Simulation summary

We ran DFT-PBEsol on Zn3Ga2O6 (space group No. 160) and found that its effective mass of electrons is 0.18 m_0.
We ran DFT-PBEsol on Co2InSb (space group No. 4) (ε = +1.5% along [001], all other strain components zero) and found that its calculated energy gap is 0.0 eV.
When HfTiVN3 (space group P3m1) (at 16 GPa) is calculated with DFT-PBEsol, the volume is 9 Å³ per atom.
When In2CuSn (space group No. 12) (under an applied pressure of 0.5 GPa) is calculated with DFT-PBEsol, the near-Fermi-level density of states (DOS, window half-width ≈ 0.2 eV) is 0.387 states/eV per atom and the mean Fermi velocity ⟨vF⟩ is 11.14 10⁵ m/s.
When InGaAl2S6 (space group P-3m1) is calculated with SCAN, the effective mass of electrons is 0.47 m_0.
We ran DFT-PBEsol on gray selenium (Se) (remark: without LO-TO splitting) and found that its highest optical phonon frequency at Γ is 201 cm^-1. As measured, it has a highest zone-centre phonon of 237 cm⁻¹ (Raman-active A1 mode).
We ran rev-vdW-DF2 on NbMoSe2Te2 (space group No. 187) (+2% biaxial strain parallel to (0001)) and found that its near-Fermi-level density of states (DOS, window half-width ≈ 0.2 eV) is 0.567 states/eV per atom and its mean in-plane stress σ∥ (positive = tensile) is 3.092 GPa.
We ran hybrid DFT (HSE06) on manganese telluride (space group No. 225) and found that its maximum local spin moment is 4.537 μ_B. In the lab, MnTe (NiAs type, P63/mmc) shows an ordered moment of 5 μB (for Mn).
We ran DFT-PBE on AuAlSb4O12 (space group No. 10) and found that its density is 6.691 g/cm³, its average nearest-neighbour interatomic distance is 2.029 angstrom, its unit cell dimension a is 4.572 angstrom, its lattice parameter b is 9.342 angstrom, its c is 5.247 angstrom and its lattice parameter β (conventional cell) is 90.35 °.
We ran TASK on PbZnNCl (space group P3m1) (+1.5% biaxial strain in the (0001) plane) and found that its effective mass of electrons is 0.40 m_0.
When Hf3VO8 (space group No. 47) is calculated with DFT-PBE, the maximum local spin moment is 1.077 μ_B.
When Ba2LaTaO6 (space group No. 25) is calculated with WC, the volume is 18 Å³ per atom.
We ran DFT-PBE on WRuIr2O8 (space group No. 65) (under biaxial strain of -3% in the (100) plane, other dimensions fixed) and found that its near-Fermi-level density of states (DOS, window half-width ≈ 0.4 eV) is 0.379 states/eV per atom, its total energy per atom referenced to zero strain is 46.63 meV atom⁻¹ and its mean in-plane stress σ∥ (positive = tensile) is -23.59 GPa.
We ran DFT-PBE on MgCdSSe (space group No. 156) (under biaxial strain of +2.4% in the (10-10) plane, other dimensions fixed) and found that its wavenumber of the lowest-lying optical phonon at the Brillouin zone centre (negative if imaginary) is 61.39 cm^-1.
When SnGeSi2O8 (space group No. 10) (-2.4% biaxial strain parallel to (001)) is calculated with rigid-ion Morse (force field), the total energy per atom referenced to zero strain is 16.64 meV atom⁻¹ and the mean in-plane stress σ∥ (positive = tensile) is -12.02 GPa.
We ran DFT (r2SCAN) on a nanosheet of CdTeMoO6 and found that its valence band maximum below the vacuum level is 8.3 eV.
When Ru2PtAg (space group No. 156) (under an applied pressure of 4 GPa) is calculated with DFT (r2SCAN), the volume is 15 Å³ per atom.
When HfZrNi2Si4 (space group No. 6) (+0.75% biaxial strain parallel to (001)) is calculated with DFT (LDA), the near-Fermi-level density of states (DOS, window half-width ≈ 0.2 eV) is 0.294 states/eV per atom.
When Pb2RuNbO6 (space group No. 87) is calculated with DFT (r2SCAN) (remark: doubtful: it includes the strain energy of another functional's geometry), the E_f is -1.8 eV/atom.
We ran MACE-MPA-0 (machine-learned potential) on PbSrSn2O6 (space group No. 225) and found that its volume is 14 Å³ per atom.
We ran SCAN on Nb2CN (space group P4/mmm) and found that its volume is 11 Å³ per atom.
When titanium dioxide (space group No. 152) is calculated with DFT-PBE, the static relative permittivity is 8. Experiment gives TiO2 (phase not stated) a static permittivity of 100 (same at 1 MHz).
When GeSi4 (space group R3m) (+3% uniaxial strain along [0001]) is calculated with DFT-PBEsol, the total energy per atom referenced to zero strain is 9.673 meV atom⁻¹ and the uniaxial stress (tension positive) is 5.002 GPa.
We ran PBE+U on ScFeF5 (space group No. 63) and found that its volume is 15 Å³ per atom.
We ran DFT-PBE on ordered Zr0.5Ti0.5O2 (space group No. 119) and found that its calculated energy gap is 2.2 eV. Measurements on Zr0.5Ti0.5O2 (alloy, Pbcn) find a band gap of 3.65 eV (diffuse reflectance at room temperature).
We ran DFT-PBEsol on monoclinic WO3 (space group P21/c) (+2% uniaxial strain along [010], other dimensions held) (remark: doubtful) and found that its effective mass of electrons is 0.39 m_0. Experiment gives unstrained WO3 (P21/c) an electron mass of 0.9 m_e (298 K, approximate value).
We ran SevenNet-l3i5 (machine-learned potential) on InLiSe (space group P4/mmm) and found that its volume is 26 Å³ per atom.
When PdNi3Ge2Si2 (space group Pm) is calculated with DFT-PBE, the near-Fermi-level density of states (DOS, window half-width ≈ 0.2 eV) is 0.303 states/eV per atom.
We ran PET-OMAD-S (machine-learned potential) on Pb2CGe (space group No. 115) (remark: without LO-TO splitting) and found that its highest optical phonon frequency at Γ is 420 cm^-1.
When hcp cadmium is calculated with DFT-PBEsol, the near-Fermi-level density of states (DOS, window half-width ≈ 0.2 eV) is 0.221 states/eV per atom and the mean Fermi velocity ⟨vF⟩ is 14.20 10⁵ m/s.
When ordered Ta0.25Nb0.75C (space group No. 221) is calculated with DFT-PBE, the near-Fermi-level density of states (DOS, window half-width ≈ 0.2 eV) is 0.351 states/eV per atom.
When GeSc2Se2Te2 (space group No. 44) is calculated with PET-OMat-S (machine-learned potential), the volume is 27 Å³ per atom.